DFT results

With r2SCAN+rVV10, we obtain for Y$_{4}$AgTeSe$_{2}$ (P2/m) a reflectance at 450 nm of 27 %, a reflectance at 550 nm of 43 %, a reflectance at 633 nm of 46 % and a reflectance at 650 nm of 47 %.

With r²SCAN, we obtain for BaMnRhAs$_{2}$ (I-4m2) a V$_{zz}$ at the Ba nucleus of -5.57 ×10²¹ V/m², an asymmetry parameter of the electric field gradient at Ba of 0.22, a magnitude of the Ba quadrupole coupling constant of 31.8 MHz, a highest zero-field quadrupole resonance frequency of the Ba nuclei of 16.0 MHz, a V$_{zz}$ at the Mn nucleus of 1.82 ×10²¹ V/m² and an asymmetry parameter of the electric field gradient at Mn of 0.25.

Calculations on ZrPd$_{8}$Bi$_{2}$ (P-1) with r²SCAN yield an occupation n_4d per Zr atom of 2.8, a normalized first moment of the occupied Zr 4d projected density of states about E$_{F}$ of -3.07 eV, an occupation n_4d per Pd atom of 9.3, a normalized first moment of the occupied Pd 4d projected density of states about E$_{F}$ of -2.88 eV, an occupation n_6s per Bi atom of 1.7 and a normalized first moment of the occupied Bi 6s projected density of states about E$_{F}$ of -11.44 eV.

Calculations on YZrNi$_{2}$ (P2$_{1}$/m) with r²SCAN yield a 46 component of the elastic stiffness tensor in Voigt notation of -0.9 GPa.

Calculations on CuFeCrSe4 (P4122) with r²SCAN yield a formation energy from the elements of -0.49 eV/atom.

Calculations on Ti3MoZn2 (P4/mmm) with r²SCAN yield an occupation n_3d per Ti atom of 3.0, a normalized first moment of the occupied Ti 3d projected density of states about E$_{F}$ of -1.42 eV, an occupation n_4d per Mo atom of 5.6, a normalized first moment of the occupied Mo 4d projected density of states about E$_{F}$ of -1.78 eV, an occupation n_3d per Zn atom of 9.9 and a normalized first moment of the occupied Zn 3d projected density of states about E$_{F}$ of -7.19 eV.

With r²SCAN, we obtain for ScPd$_{5}$Ag$_{2}$ (I4/mmm) an ω$_{p}$ of 4.11 eV, an rms electron group velocity at E$_{F}$ of 5.07 ×10⁵ m/s, a figure of merit ρ$_{0λ}$ of 17.6 ×10⁻¹⁶ Ω m², a ħω_p,min of 3.86 eV, a ħω_p (max) of 4.23 eV and an electrical resistivity times electron mean free path (ρ·λ) for transport along the best axis of 16.0 ×10⁻¹⁶ Ω m².

Calculations on CrRh5Ga4 (Pmmm) with r²SCAN yield a 11 component of the elastic stiffness tensor in Voigt notation of 294 GPa, a 12 component of the elastic stiffness tensor in Voigt notation of 141 GPa, a 13 component of the elastic stiffness tensor in Voigt notation of 166 GPa, a 22 component of the elastic stiffness tensor in Voigt notation of 297 GPa, a 23 component of the elastic stiffness tensor in Voigt notation of 169 GPa and a 33 component of the elastic stiffness tensor in Voigt notation of 272 GPa.

With r2SCAN+rVV10, we obtain for Li$_{2}$PbSnCl$_{8}$ (P-1) a formation energy from the elements of -1.54 eV/atom.

Calculations on NaAu(IO$_{3}$)$_{4}$ (P2$_{1}$/c) with HSE yield a calculated smallest direct gap of 3.64 eV, a calculated fundamental gap including spin–orbit effects of 3.62 eV and a calculated minimum vertical band gap in the presence of SOC of 3.68 eV. In the lab, NaAu(IO3)4 (P1) shows a band gap of 2.6 eV.

With r²SCAN, we obtain for BaLa$_{2}$CdO$_{5}$ (I4/mcm) a formation energy from the elements of -2.91 eV/atom.

With r²SCAN, we obtain for CaAl$_{2}$O$_{4}$ (P2$_{1}$/m) a m$_{e}$* of 1.40 m_0.

Calculations on MgNb$_{2}$C (P6$_{3}$/mmc) with r²SCAN yield an ω$_{p}$ of 2.40 eV, an rms electron group velocity at E$_{F}$ of 3.28 ×10⁵ m/s, a figure of merit ρ$_{0λ}$ of 32.1 ×10⁻¹⁶ Ω m², a ħω_p,min of 2.23 eV, a ħω_p (max) of 2.71 eV and an electrical resistivity times electron mean free path (ρ·λ) for transport along the best axis of 27.1 ×10⁻¹⁶ Ω m².

Calculations on Ba$_{3}$ZnGa (Cmcm) with r2SCAN+rVV10 yield a magnitude of the Ga quadrupole coupling constant of 3.70 MHz and a highest zero-field quadrupole resonance frequency of the Ga nuclei of 1.85 MHz.

With r²SCAN, we obtain for Sr$_{2}$CuGa$_{7}$ (P-4m2) an absorption cross section per unit volume of a small sphere in water from 400 to 700 nm of 12 μm²/μm³ and an absorption cross section per unit volume of a small sphere in water from 700 to 1350 nm of 6.2 μm²/μm³.

With r2SCAN+U, we obtain for TlFeP$_{3}$O$_{9}$ (P1) an effective mass of electrons in the [110] direction of 6.7 m_0 and an electron effective mass perpendicular to the ab plane of 11 m_0.

With r2SCAN shifted to the HSE06 gap, we obtain for Li3AgPu2Se6 (C2/m) a calculated offset of the absorption onset above the band gap of 0.21 eV, a direct absorption edge (α = 10 μm⁻¹) of 1.06 eV, an optical absorption coefficient for vertical transitions at a wavelength of 589 nm of 15 per μm and a theoretical maximum power conversion efficiency of a 0.5 μm thick solar cell from direct absorption of 22.2 %.

Calculations on CaPtAl (Pnma) with r²SCAN yield a bulk modulus of 90 GPa.

Calculations on BaCaAs (I4/mmm) with r2SCAN+rVV10 yield a Fermi-level DOS projected onto Ba 5d orbitals (per eV per Ba atom) of 0.37, a Fermi-level DOS projected onto Ca 3d orbitals (per eV per Ca atom) of 0.081, a Fermi-level DOS projected onto As 4s orbitals (per eV per As atom) of 0.004 and a Fermi-level DOS projected onto As 4p orbitals (per eV per As atom) of 0.046.

Calculations on TlCuPaSe$_{4}$ (P2$_{1}$/m) with r2SCAN+rVV10 yield a total DOS at the Fermi energy calculated with SOC of 0.13 per eV per atom.

Calculations on Li$_{2}$CaCrO$_{4}$ (I-42m) with r2SCAN+U yield a formation energy from the elements of -2.47 eV/atom.

Calculations on KAlH$_{4}$P$_{4}$O$_{14}$ (P-1) with r2SCAN+rVV10 shifted to the HSE06 gap yield a 589 nm refractive index along an indicatrix axis inclined at 29° to b of 1.54, a 589 nm refractive index along an indicatrix axis inclined at 30° to a of 1.57 and a principal index of refraction at λ = 589 nm with vibration direction 34° from c of 1.58.

With r²SCAN, we obtain for K$_{4}$(H$_{3}$PO$_{4}$)(HSO$_{4}$)$_{2}$(SO$_{4}$) (P1) a band gap pressure coefficient of 148 meV/GPa, a calculated derivative of the band gap with respect to ln V of -3.74 eV, a calculated dE_g^dir/d ln V of -3.75 eV and a bulk modulus (K) of 25.2 GPa.

With r²SCAN, we obtain for Fe$_{2}$RhPd$_{5}$ (Pbam) a formation energy from the elements of -0.13 eV/atom.